Calculated properties

We ran WC on Ba2IrZnS6 in No. 225 and found that its volume is 21.6 Å³ per atom. When AsInS2 in No. 160 is calculated with HSE06, the theoretical smallest direct gap is 1.566 eV. When C9H8BrNO in No. 2 (at 2 GPa) is calculated with HSE06+D3(BJ), the theoretical band gap is 3.95 eV. We ran TASK on MnFe2PdNi2 in Pmmm (remark: not the ground state) and found that its density of states within about 0.2 eV of the Fermi level is 0.570 states/eV per atom, its spin polarisation near the Fermi level is -54.59 % and its largest spin moment on one atom is 3.719 μB. When BaRhAsO6 in No. 163 is calculated with PBEsol+DMFT, the largest lasting moment of a d shell in the paramagnet is 1.300 μB and the largest instantaneous moment of a d shell is 1.824 μB. As measured, Cu0.5Ti0.5 (alloy, amorphous) has a Debye temperature of 326 K (calorimetric, melt-spun ribbon, from low-temperature T^3 term, pulse calorimetry). We ran PBEsol on B2 CuTi in Pm-3m and found that its elastic Debye temperature is 354.4 K. When ZnY2GeN4 in No. 121 is calculated with B1WC, the volume is 14.4 Å³ per atom. Experiment gives unstrained MgTiO3 (geikielite (hexagonal), R-3) a refractive index of 2.19 (mean index). We ran HSE06+BSE on ilmenite-type magnesium titanate (-3% [0001] uniaxial strain) and found that its binding energy of the lowest direct exciton is 0.931 eV, its energy of the lowest bright exciton is 4.463 eV and its refractive index at 589 nm with excitons is 2.238. We ran SevenNet-0 (machine-learned potential) on In5Ga3P4As4 in No. 8 and found that its volume is 25.5 Å³ per atom. We ran PBEsol on WAu3 in Pmmn (+1.5% uniaxial strain along [010], other dimensions held) and found that its density of states within about 0.2 eV of the Fermi level is 1.084 states/eV per atom, its energy relative to the unstrained cell is 2.940 meV/atom and its uniaxial stress, positive in tension is 3.666 GPa. As measured, CoPd3 (phase not stated) has a saturation moment per atom of 0.85 μB (extrapolated to 0 K and infinite field, magnetic induction). When CoPd3 in No. 59 (parallel spin configuration) is calculated with r²SCAN, the net moment is 0.78 μB per atom. When Y2RePt3Si4 in No. 115 is calculated with HSE12s, the density of states within about 0.2 eV of the Fermi level is 0.277 states/eV per atom. When ordered Mo0.25W0.75Co2 in No. 115 is calculated with HSE06, the theoretical band gap is 0.00 eV. We ran BEEF-vdW on HfZrCoSi2 in No. 119 and found that its theoretical band gap is 0.00 eV. When zinc metagermanate in No. 167 is calculated with PBEsol, the volume is 9.5 Å³ per atom. When Ag7Cd in No. 69 (at the lattice parameters of Ag7In) is calculated with r2SCAN+SOC, the density of states within about 0.2 eV of the Fermi level is 0.256 states/eV per atom. We ran BEEF-vdW on Co5Cu2 in No. 71 and found that its theoretical band gap is 0.00 eV. We ran r²SCAN on CaCoSb2 in No. 129 and found that its net moment is 0.24 μB per atom. When Ti4Ir2Si3Ge in Immm is calculated with PBEsol, the energy of formation is -0.90 eV per atom. When HgZnSSe in No. 160 is calculated with r²SCAN, the lowest optical phonon at the zone centre (negative if imaginary) is 29.18 cm⁻¹. We ran PET-MAD-S 1.6 (machine-learned potential) on kesterite Cu2ZnSiS4 in I-4 (on the lattice of Cu2ZnGeS4) and found that its shear modulus (Hill average) is 33.50 GPa, its Young's modulus (Hill average) is 86.34 GPa, its elastic constant C11 is 94.77 GPa, its elastic constant C12 is 53.23 GPa, its elastic constant C13 is 54.93 GPa and its elastic constant C33 is 97.49 GPa. When CaRh3Ge2 in No. 191 (-2% [0001] uniaxial strain) is calculated with HISS (remark: doubtful: differences from other cells or methods may come from unequal k-meshes, smearings or other settings), the density of states within about 0.2 eV of the Fermi level is 0.247 states/eV per atom. We ran PBEsol on TaTiSi4 in No. 13 (under biaxial strain of +0.75% in the (100) plane) and found that its volume is 14.2 Å³ per atom. When Mo2V2S3Te5 in P3m1 is calculated with rVV10, the density of states within about 0.4 eV of the Fermi level is 0.379 states/eV per atom, the spin polarisation near the Fermi level is -15.45 %, the shear modulus (Hill average) is 23.17 GPa, the Young's modulus (Hill average) is 58.98 GPa, the elastic constant C11 is 115.3 GPa and the elastic constant C12 is 39.06 GPa. When Ag9Li in No. 83 is calculated with r²SCAN, the volume is 17.0 Å³ per atom. We ran HSE06 on Zn4MnSe4Te in No. 82 and found that its energy of formation is -0.85 eV per atom. When C3IN in P21/m (at 3 GPa) is calculated with HSE06+D3, the theoretical smallest direct gap is 3.893 eV. In the lab, unstrained Fe2AlB2 (Cmmm) shows a saturation moment per atom of 0.48 μB (2 K, saturation magnetisation). We ran PBEsol+SOC on Fe2AlB2 in Cmmm (+5.4% shear strain between [100] and [001]) and found that its net moment is 0.47 μB per atom. When BeMg3TeS3 in No. 38 is calculated with PBEsol, the lowest optical phonon at the zone centre (negative if imaginary) is 68.59 cm⁻¹, the mean electronic relative permittivity is 4.939, the onset of strong absorption (10 per μm) is 3.692 eV, the reflectance at 589 nm is 18.37 %, the refractive index at 589 nm is 2.500 and the extinction coefficient at 589 nm is 0.002. As measured, FeSi (P213) has a bulk modulus of 168 GPa (B20 cubic, 300 K, high-pressure powder XRD). When naquite (iron monosilicide) is calculated with r²SCAN, the bulk modulus is 244 GPa. When TlSiP in R3m is calculated with optB88-vdW, the elastic constant C44 is 26.04 GPa, the Poisson's ratio (Hill average) is 0.264, the longitudinal speed of sound in a polycrystal is 4.084 km/s, the transverse speed of sound in a polycrystal is 2.314 km/s and the elastic Debye temperature is 259.6 K. When Sc3C in No. 167 is calculated with SevenNet-l3i5 (machine-learned potential), the volume is 19.1 Å³ per atom.